Simulation summary

At the HSE06 level, ZrNi6Si4 (P-6m2) (remark: doubtful: the average over energy may be far from the value at the Fermi level itself, and can even change the other way) shows a density of states within about 0.4 eV of the Fermi level of 0.350 states/eV per atom.

According to r2SCAN, Mn3Al2Hf (P4/mmm) has a volume of 15 Å³/atom.

According to r2SCAN, ordered AlAs0.5Sb0.5 (I-42d) (-1.2% isotropic strain within the (001) plane) (remark: without LO-TO splitting) has a highest zone-center phonon frequency of 374 cm-1.

At the r2SCAN level, CuCdSi (F-43m) shows an electron-phonon coupling constant λ of 0.474 and an electrons' mean free path at 300 K of 9.586 nm.

According to r2SCAN+D3(BJ), Ga3BN4 (P-43m) has a volume of 10 Å³/atom.

At the r2SCAN+D3(BJ)-ATM level, BeRb3KP2 (R3m) shows a volume of 34 Å³/atom.

According to PBEsol, Sn2Hf (I4/mcm) has a formation energy of -0.2 eV/atom.

According to MACE-MPA-0 (machine-learned potential), SrZnPtO4 (P2/m) has a bulk modulus of 101 GPa.

According to EV93, Ga2Sb4N3As3 (Pmm2) (at the lattice parameters of Ga2Al4N3As3) has a calculated band gap of 0.0 eV.

At the MS-B86bl level, Mn3FeAl4 (P4/mmm) (remark: doubtful: it relaxed to a cell whose proportions differ from the given one's by over 8%) shows a net magnetic moment of 1.1 μB/atom.

At the PBEsol level, VAlO4 (F-43m) shows a formation energy of -2.7 eV/atom.

At the r2SCAN level, TiSrO3 (P2_1/m) shows a volume of 16 Å³/atom. In experiments on TiSrO3 (Pm-3m), the volume is 11.85 Å³/atom (diffraction).